First-principles data

* MgIn2 (I4/mcm): GGA-PBEsol density of states within about 0.2 eV of the Fermi level 0.417 states/eV per atom, Drude plasma energy (mean over directions) 8.203 eV, Drude plasma energy (in the basal plane) 8.096 eV, Drude plasma energy (along c) 8.413 eV, resistivity times mean free path, ρλ (mean over directions) 9.157 10⁻¹⁶ Ω m², resistivity times mean free path, ρλ (in the basal plane) 9.452 10⁻¹⁶ Ω m²
* ZnMg5O6 (P4/mmm): GGA-PBEsol lowest optical phonon at the zone centre (negative if imaginary) 120.8 cm⁻¹, mean lattice thermal conductivity at 300 K 20.46 W/(m K), lattice thermal conductivity across the c axis at 300 K 23.77 W/(m K), lattice thermal conductivity along the c axis at 300 K 13.83 W/(m K), mean lattice thermal conductivity at 300 K with a single isotope of each element 21.46 W/(m K)
* antiperovskite SnCa3O (Pm-3m): HSE calculated smallest direct gap 0.378 eV
* NiLaGe (I41md): r²SCAN lattice constant a 4.215 Å, lattice constant c 14.27 Å, density 7.082 g/cm³, mean distance to the nearest neighbour 2.643 Å; vs experiment: a = 4.208 Å (single crystal, single-crystal X-ray diffraction)
* HfSiGe2O8 (Cmmm): GGA-PBEsol calculated band gap 2.26 eV
* ZnPdLa2As2O2 (P-4m2), (110)-plane biaxial strain: +1.6%: DFT-LDA density of states within about 0.2 eV of the Fermi level 0.468 states/eV per atom
* Zn2CuAs2O8 (P-1): GGA-PBEsol (remark: without LO-TO splitting) highest zone-center phonon frequency 840 cm-1
* Cu4AgNb (F-43m): HSEsol density of states within about 0.2 eV of the Fermi level 0.306 states/eV per atom
* Te2As2Se (R-3m): PBEsol+D3 formation energy -0.08 eV/atom
* TaScCaBaO6 (F-43m): evGW@r2SCAN calculated band gap 5.90 eV
* ordered TlCd0.5Zn0.5F3 (P4/mmm): GGA-PBEsol formation energy -2.02 eV/atom
* IBrCl2 (Cm): r2SCAN+D3(BJ) (remark: doubtful: the cell and its end members may not have kept one structure) energy of mixing from ICl and BrCl in the Cm structure 6.198 meV/atom
* RhAl2Ru3Mo2 (Amm2): r²SCAN electron-phonon coupling constant λ 0.672, electrons' mean free path at 300 K 4.552 nm
* AlPd2Y (R-3m): PET-MAD-S 1.6 (machine-learned potential) elastic constant C44 37.16 GPa, Poisson's ratio (Hill average) 0.326, longitudinal speed of sound in a polycrystal 4.513 km/s, transverse speed of sound in a polycrystal 2.293 km/s, elastic Debye temperature 287.8 K
* IrTi4 (I4/m): HSE elastic constant C33 269.6 GPa, elastic constant C44 93.02 GPa, Poisson's ratio (Hill average) 0.281, longitudinal speed of sound in a polycrystal 5.743 km/s, transverse speed of sound in a polycrystal 3.170 km/s, elastic Debye temperature 417.9 K
* Lu2BaO4 (Fd-3m): DFT-LDA calculated band gap 2.77 eV